{"compound": "orthorhombic FeCoPdNi", "space_group": "Pmmm", "method": "EAM (force field)", "mean atomic volume [Å3/atom]": 12.3}
{"compound": "Fe4CoNi3", "space_group": "I4/mmm", "system": "+3% uniaxial strain along [001]", "method": "SevenNet-0 (machine-learned potential)", "mean atomic volume [Å3/atom]": 11.4}
{"compound": "AlCu", "space_group": "P4/nmm", "observed": "AlCu (C2/m): volume 14.03 Å³/atom (diffraction)", "method": "EAM (force field)", "mean atomic volume [Å3/atom]": 13.8}
{"compound": "SnO2", "space_group": "P6222", "observed": "SnO2 (P42/mnm): volume 11.92 Å³/atom (diffraction)", "method": "RPBE", "mean atomic volume [Å3/atom]": 23.7}
{"compound": "tetragonal TiO2", "space_group": "P42/nmc", "observed": "TiO2 (P42/mnm): volume 10.41 Å³/atom (diffraction)", "method": "PW91", "mean atomic volume [Å3/atom]": 10.2}
{"compound": "orthorhombic ordered Mg0.5Zn0.5O", "space_group": "Pmn21", "method": "DFT (r2SCAN)", "mean atomic volume [Å3/atom]": 11.8}
{"compound": "zinc blende ScN", "observed": "ScN (Fm-3m): volume 11.39 Å³/atom (diffraction)", "method": "DFT-LDA", "mean atomic volume [Å3/atom]": 13.8}
{"compound": "tetragonal ordered LiTa0.5Nb0.5O3", "space_group": "I4mm", "method": "BLYP", "mean atomic volume [Å3/atom]": 13.1}